First-principles data

At the PBEsol level, In3AlAsSb3 [Cm] shows an average volume per atom of 31.5 Å3/atom. According to HSE06, Sn2GeSi9 [P3m1] (+1.2% uniaxial strain along [0001]) has an average volume per atom of 22.6 Å3/atom. At the LDA level, Na₂ZrCl₆ [No. 148] shows an average volume per atom of 23.7 Å3/atom. According to r2SCAN, Ca₂AuZn₃ [No. 8] has an average volume per atom of 20.9 Å3/atom. At the PBEsol level, Rb₂PdClF₂Br [No. 38] shows an average volume per atom of 24.9 Å3/atom. At the SevenNet-0 (machine-learned potential) level, ScAsO₄ [No. 60] shows an average volume per atom of 11.1 Å3/atom. At the r2SCAN+rVV10 level, ordered Mn₂Ga₀.₅Al₀.₅ [No. 65] ((001) plane strained biaxially by -2.4%) shows an average volume per atom of 10.9 Å3/atom. According to TM, CrTi₂SiC₄ [No. 156] has an average volume per atom of 11.8 Å3/atom. According to HSE06, ordered Hg₀.₅Cd₀.₅Se₀.₅Te₀.₂₅S₀.₂₅ [No. 1] has an average volume per atom of 29.7 Å3/atom. At the r2SCAN+rVV10 level, D019 WCo₃ ((0001) plane strained biaxially by -3%) shows an average volume per atom of 10.8 Å3/atom. Experiment gives unstrained WCo3 (P63/mmc) a volume of 11.69 Å³/atom (diffraction). At the MACE-MPA-0 (machine-learned potential) level, YRhAuAg [No. 47] shows an average volume per atom of 18.5 Å3/atom. At the PBEsol level, SnPb₃STeSe₂ [No. 25] (-1% [100] uniaxial strain) shows an average volume per atom of 28.7 Å3/atom. According to MS-PBEl, MgGa₂Te₃Se [No. 1] has an average volume per atom of 31.8 Å3/atom. According to r2SCAN, LaPdInGa2 [I-4m2] has an average volume per atom of 21.0 Å3/atom. At the PBEsol level, KCuO2 [Cmcm] shows an average volume per atom of 17.3 Å3/atom. Experiment gives it a volume of 17.33 Å³/atom (diffraction). At the r2SCAN level, AgAuIn₂S₄ [No. 82] shows an average volume per atom of 24.4 Å3/atom. At the r2SCAN+rVV10 level, r-BN ((0001) plane strained biaxially by +1.5%) shows an average volume per atom of 9.0 Å3/atom. Experimentally, unstrained BN (F-43m) has a volume of 5.91 Å³/atom (diffraction). At the HSE06 level, PbS [No. 11] (pressure: 1.5 GPa) shows an average volume per atom of 28.7 Å3/atom. Measurements on PbS (Fm-3m) at ambient pressure find a volume of 25.91 Å³/atom (150 K, diffraction). According to MACE-MPA-0 (machine-learned potential), MnFe3Ni2Ge2 [Fmmm] has an average volume per atom of 12.2 Å3/atom. According to vdW-DF3-opt1, Ta₃Tl [No. 123] has an average volume per atom of 18.7 Å3/atom. At the PET-OMat-S (machine-learned potential) level, Ga₂AlAs₃ [No. 156] ((0001) plane strained biaxially by +2.4%) shows an average volume per atom of 24.7 Å3/atom. At the rev-vdW-DF2 level, FePt₂Ni [No. 123] (-0.75% [001] uniaxial strain) shows an average volume per atom of 13.5 Å3/atom. According to HSE03, Zr₃FeRh₂ [No. 123] (remark: doubtful) has an average volume per atom of 17.6 Å3/atom. According to rigid-ion Morse (force field), ordered Mg₀.₅Zn₀.₅O [No. 187] (pressure: 2 GPa) has an average volume per atom of 10.9 Å3/atom.